[DFT-PBE] Ba2NbSnO6 [P4/mmm]: mean atomic volume = 15.3 A^3/atom
[PET-MAD-S 1.6 (machine-learned potential)] CdZnSSe [P3m1]: mean atomic volume = 24.0 A^3/atom
[PET-OMat-S (machine-learned potential)] pyrite-type ZnSe2 [Pa-3]: mean atomic volume = 21.6 A^3/atom
[DFT-PBE] TaVO5 [I4mm]: mean atomic volume = 17.2 A^3/atom [observed: TaVO5 (Pnma): volume = 16.19 Å³/atom (diffraction)]
[PBEsol+D3(BJ)] ordered In0.75Ga0.25N [Pm], -2% (001) biaxial strain: mean atomic volume = 14.1 A^3/atom
[MACE-MPA-0 (machine-learned potential)] IrPt7Si8 [Pm], -3% (100) biaxial strain: mean atomic volume = 14.7 A^3/atom
[PET-OMAD-S (machine-learned potential)] ordered Hf0.5Zr0.5N [P-6m2]: mean atomic volume = 11.5 A^3/atom
[DFT-r2SCAN] NbP [P-6m2]: mean atomic volume = 16.0 A^3/atom
[DFT-PBE] NiZnInAs [P3m1]: mean atomic volume = 18.1 A^3/atom
[PET-MAD-S 1.6 (machine-learned potential)] ordered AlP0.2As0.4Sb0.4 [Cm], +1.2% uniaxial deformation along [001]: mean atomic volume = 25.0 A^3/atom
[SevenNet-0+D3(BJ) (machine-learned potential)] Sc2AlN3 [I4/mmm], +2% uniaxial strain along [110]: mean atomic volume = 10.4 A^3/atom
[DFT-r2SCAN] NaZnF3 [Pnma], -3% biaxial strain in the (001) plane: mean atomic volume = 11.2 A^3/atom [observed: unstrained NaZnF3 (Pnma): volume = 11.72 Å³/atom (293 K, diffraction)]
[revPBE] ordered Rb0.5Li0.5TaO3 [Amm2], -2% (001) biaxial strain: mean atomic volume = 13.0 A^3/atom
[DFT-PBEsol] InAlO3 [C2/m]: mean atomic volume = 10.9 A^3/atom
[DFT-PBE] ZrCr3N4 [Cmmm]: mean atomic volume = 9.9 A^3/atom
[DFT-PBEsol] AgInCuSn [Pm]: mean atomic volume = 19.5 A^3/atom
[PET-MAD-S 1.6 (machine-learned potential)] Cd2HfSnO6 [I4mm], at 6 GPa: mean atomic volume = 13.1 A^3/atom
[DFT-PBEsol] ordered AlP0.25As0.5Sb0.25 [Cm]: mean atomic volume = 24.0 A^3/atom
[vdW-DF-cx] ordered Mg0.4Zn0.6O [I-4m2]: mean atomic volume = 12.1 A^3/atom
[MACE-MPA-0+D3(BJ) (machine-learned potential)] ordered Cd0.5Zn0.5S [P6_3mc]: mean atomic volume = 22.3 A^3/atom
[DFT-PBE] ordered InP0.5As0.5 [P-4m2]: mean atomic volume = 28.0 A^3/atom
[DFT-PBEsol] Ge3SiO8 [C2/m], +0.75% uniaxial strain along [100]: mean atomic volume = 9.1 A^3/atom
[DFT-PBE] TmNiSi [P2_13]: mean atomic volume = 17.7 A^3/atom
[Stillinger-Weber (force field)] ordered Hg0.5Cd0.5Se [P3m1]: mean atomic volume = 27.9 A^3/atom